MnFe₂Pd₄Ni₅ (space group Pmm2), -2% (001) biaxial strain by r²SCAN -> DOS near E_F (about ±0.4 eV) 0.549 states/eV per atom, spin polarization near E_F -49.11 %, largest local spin magnetic moment μ_spin 3.716 μ_B
Fe7PtPd6 (space group P4/mmm) by PBEsol -> DOS near E_F (about ±0.4 eV) 0.743 states/eV per atom, spin polarization near E_F -56.57 %, largest local spin magnetic moment μ_spin 2.901 μ_B
TaAlB₄ (space group Pmmm) by MACE-MPA-0 (machine-learned potential) -> lowest optical phonon frequency at Γ (imaginary shown as negative) 161.1 1/cm
Ba₃SrSn₂O₈ (space group Amm2) by rigid-ion Morse (force field) -> lowest optical phonon frequency at Γ (imaginary shown as negative) 80.72 1/cm
sodium lanthanum titanate (NaLaTi₂O₆) (space group I4̄2m) by HSE06 -> calculated band gap 3.5 eV
EuBi₃ (space group P4/mmm), keeping the EuSn₃ lattice by LDA -> magnetic moment per atom 0.0 μB per atom
In₃GaTeSe₃ (space group P3m1), +2.4% (0001) biaxial strain by PBE+D3(BJ) -> lattice strain perpendicular to the (0001) planes -1.737 %
δ-hafnium(III) nitride by RPBE -> DOS near E_F (about ±0.2 eV) 0.314 states/eV per atom, Fermi-surface average of v_F 10.64 10⁵ m/s
Au₂CuSn₃ (space group R3̄c), under 1.5 GPa pressure by PET-MAD-S 1.6 (machine-learned potential) -> average volume per atom 21 Å^3/atom
CoPdGe2 (space group P21) by PBE (remark: doubtful: it includes the strain energy of another functional's geometry) -> formation energy from the elements -0.2 eV per atom
PrAu2Al2 (space group P4/nmm), -0.75% biaxial strain in the (110) plane by PBEsol (remark: doubtful) -> DOS near E_F (about ±0.2 eV) 1.723 states/eV per atom, spin polarization near E_F 68.42 %, energy relative to the unstrained structure -5.460 meV per atom
TaW2MoSe8 (space group Pmm2), +1% biaxial strain in the (010) plane by LDA (remark: doubtful) -> DOS near E_F (about ±0.4 eV) 0.256 states/eV per atom
CsKO (space group F4̄3m) by LDA -> lowest optical phonon frequency at Γ (imaginary shown as negative) 131.7 1/cm, average ε_∞ 4.072
GeCO4 (space group P4/nbm) by LDA -> average volume per atom 7 Å^3/atom
SnGeSi5C5 (space group Cm), -1% biaxial strain in the (001) plane by GFN1-xTB (tight binding) -> calculated band gap 0.0 eV
W₂TeO₉ (space group Cmmm) by r²SCAN -> calculated smallest direct gap 1.784 eV
NiZnO₂ (space group P4̄m2) by MACE-MPA-0 (machine-learned potential) (remark: not the ground state; doubtful: it relaxed to a cell whose proportions differ from the given one's by over 8%) -> bulk modulus 134 GPa
B2 NiAl (space group Pm-3m) by PBEsol -> DOS near E_F (about ±0.2 eV) 0.414 states/eV per atom, Fermi-surface average of v_F 7.344 10⁵ m/s
Ba2TaSnO6 (space group P4/mmm) by revTPSS (remark: doubtful: it includes the strain energy of another functional's geometry) -> formation energy from the elements -2.6 eV per atom
PbRuPAs (space group P3m1) by LDA -> DOS near E_F (about ±0.2 eV) 0.546 states/eV per atom, Fermi-surface average of v_F 5.222 10⁵ m/s
BaHfZn₂ (space group P4/mmm) by PBE -> DOS near E_F (about ±0.2 eV) 0.627 states/eV per atom, Fermi-surface average of v_F 4.122 10⁵ m/s
K₃NdV₂O₈ (space group P2₁/m) by PBE+U -> average volume per atom 17 Å^3/atom
TiMo₃N₂ (space group Imm2), +1% (001) biaxial strain by PBE -> average volume per atom 12 Å^3/atom
Ag₂PdSn (space group Pm), under uniaxial strain of -3% in the [001] direction by PBEsol -> maximum first-shell Sn–neighbour separation r_max 3.149 Å, average strain perpendicular to the loading direction 1.128 %
zirconium(IV) oxide (ZrO₂) (space group P4₂/nmc), -2.4% (110) biaxial strain by HSE06@PBE -> calculated band gap 5.9 eV [lab value: unstrained ZrO2 (tetragonal, P42/nmc): band gap 5.8 eV]
bracewellite (HCrO₂) by PBE -> average volume per atom 8 Å^3/atom [lab value: HCrO2 (Pmn21): volume 7.70 Å³/atom (diffraction)]
germanium carbide (GeC) (space group P3m1), -3% (0001) biaxial strain by HSE06@PBE -> calculated band gap 2.5 eV
Pb₆ZnSe₇ (space group R3̄m) by LDA (remark: doubtful: it includes the strain energy of another functional's geometry) -> formation energy from the elements -0.5 eV per atom
K2Zn6O7 (space group P42/mnm) by PBEsol -> calculated band gap 0.8 eV
NaMnAs (space group P4/nmm) by PBE -> average volume per atom 20 Å^3/atom [lab value: volume 20.87 Å³/atom (diffraction)]
PbCd₄S₄Se (space group I4̄m2) by PBE+D3 -> effective mass of electrons 0.20 m_e
nickel monoselenide (NiSe) (space group P4₂/mmc) by PET-OMat-S (machine-learned potential) -> bulk modulus 83 GPa